| compound | symmetry | case | functional | average volume per atom [Å³ per atom] | measured |
|---|---|---|---|---|---|
| GdSiB | P-6m2 | - | r2SCAN+rVV10 | 15.3 | - |
| forsterite (dimagnesium silicate) | - | - | DFT-r2SCAN | 10.3 | volume 10.37 Å³/atom (diffraction) |
| Y3MnCo8 | R3m | - | DFT-r2SCAN | 14.7 | - |
| RbK₂ScV₂O₈ | P3̄m1, no. 164 | - | r2SCAN+rVV10 | 15.2 | - |
| Pb<sub>4</sub>SnTeS<sub>4</sub> | #160 | - | r2SCAN+rVV10 | 27.2 | - |
| UMn2Si2 | I4/mmm | - | DFT-r2SCAN | 16.6 | volume 15.75 Å³/atom (diffraction) |
| Sr3Ag4Sn4 | Immm | - | r2SCAN+rVV10 | 25.8 | - |
| Hf15SnO32 | Im-3m | - | DFT-r2SCAN | 10.7 | - |
| ScNb3N4 | Pm-3m | - | DFT-r2SCAN | 10.8 | - |
| mullite-type PbAlO(BO<sub>3</sub>) | - | - | DFT-r2SCAN | 11.6 | volume 11.33 Å³/atom (diffraction) |
| BaSrCaMoO<sub>6</sub> | #216 | - | DFT-r2SCAN | 14.4 | - |
| Ga<sub>2</sub>SiSe | #122 | - | DFT-HSE06 | 23.4 | - |
| elemental tin | #216 | ISPIN = 1 | r2SCAN+rVV10 | 34.5 | Sn (I41/amd): volume 27.05 Å³/atom (diffraction) |
| Hf<sub>2</sub>TcAl | #123 | - | DFT-r2SCAN | 17.9 | - |
| cubic trizinc dinitride | - | ISPIN = 1 | DFT-r2SCAN | 11.5 | - |
| lead orthoarsenate | #14 | - | DFT-r2SCAN | 15.4 | volume 15.04 Å³/atom (diffraction) |
| Rh<sub>18</sub>Zn<sub>10</sub>SiB<sub>8</sub> | #127 | - | DFT-r2SCAN | 12.0 | - |
| Zr3SiO8 | I-42m | - | DFT-r2SCAN | 10.8 | - |
| BiSb<sub>3</sub>Te<sub>3</sub> | #160 | - | r2SCAN+rVV10 | 32.9 | - |
| joséite-A (Bi<sub>4</sub>TeS<sub>2</sub>) | - | - | rev-vdW-DF2 | 30.4 | - |
| B2 ScZn | - | - | r2SCAN+rVV10 | 18.3 | volume 18.80 Å³/atom (diffraction) |
| Zr<sub>2</sub>Ir | #140 | - | r2SCAN+rVV10 | 20.1 | - |
| Tm<sub>2</sub>Ni<sub>2</sub>In | #65 | - | DFT-r2SCAN | 19.3 | - |
| M′-type samarium orthotantalate | - | - | DFT-r2SCAN | 12.8 | - |